First-principles data

crystal & symmetry & system & functional & electron-phonon coupling constant λ & electrons' mean free path at 300 K [nm] & observed \\
\hline
monoclinic Ta$_2$Al$_3$ & C2/m & - & r²SCAN & 0.417 & 7.391 & - \\
orthorhombic WNbCN & Pmma & - & GGA-PBEsol & 0.266 & 11.26 & - \\
cubic Al$_3$Sn & Pm$\bar{3}$m & - & GGA-PBEsol & 0.938 & 7.736 & - \\
orthorhombic AgCuZn$_2$ & Pmmn & at the lattice parameters of PdCuZn$_2$ & r²SCAN & 0.309 & 19.30 & - \\
B1 TaC & - & - & GGA-PBEsol & 0.768 & 4.706 & electron–phonon coupling constant = 0.65 (rock salt, powder, by McMillan's formula, specific heat and Tc with McMillan formula) \\
cubic ScNi$_4$Cd & F$\bar{4}$3m & at the lattice parameters of ScNi$_4$Zn & r²SCAN & 0.140 & 11.56 & - \\
fcc Cu & - & - & r²SCAN & 0.126 & 40.66 & electron–phonon coupling constant = 0.08 (femtosecond pump-probe reflectivity) \\
Mg7In & Fm-3m & - & r²SCAN & 0.332 & 17.25 & - \\